Calculated properties

## TlCdAsTe₃ (Pc)
DFT-r2SCAN results
cell volume per atom: 34 Å^3/atom

## Na2Re3O9 (P-3m1)
DFT-r2SCAN results
cell volume per atom: 12 Å^3/atom

## CaLaRu4Si4 (P4/mmm)
DFT-r2SCAN results
cell volume per atom: 17 Å^3/atom

## PrBr₃ (P6₃/m)
r²SCAN+rVV10 results
cell volume per atom: 30 Å^3/atom
observed: volume = 29.59 Å³/atom (diffraction)

## LiIrBeAl (F4̄3m)
DFT-r2SCAN results
cell volume per atom: 12 Å^3/atom

## Ca₂P (R3̄m)
DFT-r2SCAN results
cell volume per atom: 35 Å^3/atom

## KB₂C₄ (Amm2)
DFT-r2SCAN results
cell volume per atom: 14 Å^3/atom

## LaTmO3 (Pnma)
DFT-r2SCAN results
cell volume per atom: 15 Å^3/atom

## BaCuS₂ (P4/nmm)
r²SCAN+rVV10 results
cell volume per atom: 22 Å^3/atom

## Ir₂CoAl (Fm3̄m)
DFT-r2SCAN results
cell volume per atom: 13 Å^3/atom

## Pd₂AuH₂ (I4/mmm)
DFT-r2SCAN results
cell volume per atom: 11 Å^3/atom

## CdWN2 (P63/mmc)
DFT-r2SCAN results
cell volume per atom: 11 Å^3/atom

## Cd2SiO4 (Fd-3m)
DFT-r2SCAN results
cell volume per atom: 12 Å^3/atom

## skutterudite IrP3 (Im-3)
DFT-r2SCAN results
cell volume per atom: 16 Å^3/atom

## Sc₂CN (R3̄m)
DFT-r2SCAN results
cell volume per atom: 12 Å^3/atom

## Li₂BiSBr₃ (P3m1)
r²SCAN+D4 results
cell volume per atom: 27 Å^3/atom

## BaRhH (P4/mmm)
r²SCAN+rVV10 results
cell volume per atom: 19 Å^3/atom

## RbLiHfSe₃ (Cmcm)
DFT-r2SCAN results
cell volume per atom: 26 Å^3/atom

## FeInN2 (Pna21)
DFT-r2SCAN results
cell volume per atom: 13 Å^3/atom

## MoSi2-type Zr₂Cu
DFT-PBE results
cell volume per atom: 19 Å^3/atom
observed: volume = 19.33 Å³/atom (diffraction)

## LiGaTiS₄ (I4̄)
DFT-r2SCAN results
cell volume per atom: 23 Å^3/atom

## Sr₃Pb₅TeBr₁₄ (Pm)
HSE06+D3 results
cell volume per atom: 30 Å^3/atom

## PbNbSe₂ (P6̄m2)
r²SCAN+rVV10 results
cell volume per atom: 24 Å^3/atom

## Ra₃SnSeS₃ (R3m)
r²SCAN+rVV10 results
cell volume per atom: 35 Å^3/atom